Ba4H4At3Br (I4mm) was studied in DFT-PBEsol, where its elastic constant C$_{13}$ equals 18.23 GPa, its elastic constant C$_{33}$ equals 25.01 GPa, its elastic constant C$_{44}$ equals 15.78 GPa, its Poisson's ratio (Hill) equals 0.259, its longitudinal wave speed c$_{L}$ in a polycrystal equals 2.669 km/s and its transverse acoustic velocity v$_{T}$ in polycrystalline form equals 1.523 km/s.
Within DFT-r2SCAN, AlB2-type MnB2 (P6/mmm) is found to have a density of electronic states g(E) within roughly 0.4 eV on either side of the Fermi level of 0.144 states/eV per atom and a maximum site-projected spin moment of 2.993 Bohr magnetons. In experiments on it, the ordered moment is 2.6 μB (for Mn, by neutron diffraction).
Within DFT (LDA), Pt4CuAgGa2 (Cmmm) is found to have a computed E$_{g}$ of 0.00 eV.
Hg2Pd3 (C2/m) was studied in DFT-r2SCAN, where its density of electronic states g(E) within roughly 0.2 eV on either side of the Fermi level equals 0.384 states/eV per atom, its shear modulus (VRH average) equals 30.69 GPa, its Young's modulus E in the Hill approximation equals 85.58 GPa, its Poisson's ratio (Hill) equals 0.395, its longitudinal wave speed c$_{L}$ in a polycrystal equals 3.533 km/s and its transverse acoustic velocity v$_{T}$ in polycrystalline form equals 1.475 km/s.
TaMo (Cmmm, #65) was studied in DFT (LDA), where its density of electronic states g(E) within roughly 0.2 eV on either side of the Fermi level equals 0.646 states/eV per atom and its Fermi-surface average of v$_{F}$ equals 7.253 10⁵ m/s.
NaLiSrBr₄ (Cm, no. 8) (at a pressure of 4 GPa) was studied in DFT-HSE06, where its frequency of the lowest Γ-point optical mode (negative values denote imaginary frequencies) equals 40.99 cm-1.
ordered Sn$_{0.25}$Si$_{0.75}$O$_{2}$ (Cmmm, #65) (in the GeSi$_{3}$O$_{8}$ lattice) was studied in DFT-r2SCAN, where its average distance from each atom to its closest neighbor equals 1.767 Å and its average of the 6 shortest interatomic distances from the Sn site equals 1.954 Å.
AuVS$_{2}$ (R-3m, #166) was studied in SevenNet-l3i5 (machine-learned potential), where its ΔH$_{f}$ equals -0.62 eV/atom.
Within vdW-DF3-opt1, LaTeF (P63/mmc) (remark: doubtful: it includes the strain energy of another functional's geometry) is found to have a ΔH$_{f}$ of -2.87 eV/atom.
TiNiCu$_{2}$ (P4/nmm, #129) was studied in LDA (VWN), where its density of electronic states g(E) within roughly 0.2 eV on either side of the Fermi level equals 0.514 states/eV per atom.
InB$_{3}$As$_{4}$ (P-4m2, #115) was studied in DFT-HSE06, where its volume per atom equals 16.6 A^3/atom.
AuCd$_{2}$InSe$_{4}$ (Cm, #8) was studied in r2SCAN+D3(BJ)-ATM, where its ΔH$_{f}$ equals -0.54 eV/atom.